Simulation summary

Formula	Symmetry	System	lab value	Method	Remark	Volume [Å³ per atom]
trigonal Nb3MoS7Se	#156	+1.5% biaxial strain in the (0001) plane	-	GFN1-xTB (tight binding)	-	17.2
monoclinic Lu2GaAlO6	#12	-	-	DFT (PBE)	-	11.4
rhombohedral LiHN2O6	#155	-	-	PBE+D3(BJ)	-	9.4
Pt2Ge	P63/mmc	-	-	PET-OMat-S (machine-learned potential)	-	16.0
TlSbGe2N4	I-4	-	-	DFT (PBEsol)	-	14.6
Mg2SnZrS2O4	I4/m	-	-	MACE-MPA-0 (machine-learned potential)	-	15.8
Na2MoO4	Fd-3m	-0.75% biaxial strain in the (111) plane	unstrained Na2MoO4 (Fd-3m): volume = 13.50 Å³/atom (298 K, diffraction)	DFT (PBE)	-	13.9
cubic Cs2LiIrC6N6	#225	+3.6% biaxial strain in the (001) plane	unstrained Cs2LiIrC6N6 (Fm-3m): volume = 19.25 Å³/atom (diffraction)	DFT (PBEsol)	-	20.1
2H-ZnSe	-	+2% biaxial strain in the (0001) plane	unstrained ZnSe (P63mc): volume = 22.39 Å³/atom (diffraction)	DFT (PBEsol)	-	23.0
Ti2NbCo8Cu	Pmm2	+1% biaxial strain in the (001) plane	-	DFT (PBEsol)	-	11.7
tetragonal CrB	#141	-	CrB (Cmcm): volume = 8.50 Å³/atom (diffraction)	rev-vdW-DF2	-	8.2
rhombohedral AuCrS2	#166	-	AuCrS2 (R3m): volume = 18.78 Å³/atom (diffraction)	DFT (PBE)	not the ground state	17.4